According to PBEsol+DMFT, a (001) slab of MnAsSe (approximately 8 Å thick, indexed in the ordered unit cell, with P on the outermost As sites) has a largest lasting magnetic moment of any d shell in the paramagnetic regime of 2.685 Bohr magnetons and a maximum equal-time d-shell moment of 3.040 Bohr magnetons.
At the r2SCAN+SOC level, Ru4Zn2SnGe (P4/mmm) shows a density of states within about 0.4 eV of the Fermi energy of 0.866 states/eV per atom.
According to HLE16, a bismuth dopant on a germanium site in orthorhombic copper germanate (25% Bi doping) (remark: not the ground state; doubtful: the moment doesn't fit the electron count, so bands are partly filled on this k-mesh) has a calculated largest gap near E_F of 2.186 eV and a calculated gap between the highest occupied and lowest unoccupied levels of 0.000 eV. When undoped CuGeO3 (Pmma) is measured, the optical gap is 3.5 eV (roughly, at an unstated temperature, from the absorption edge).
According to HSE06 hybrid DFT, YHfPt4Ga2 (P-6m2) has a density of states within about 0.2 eV of the Fermi energy of 0.401 states/eV per atom.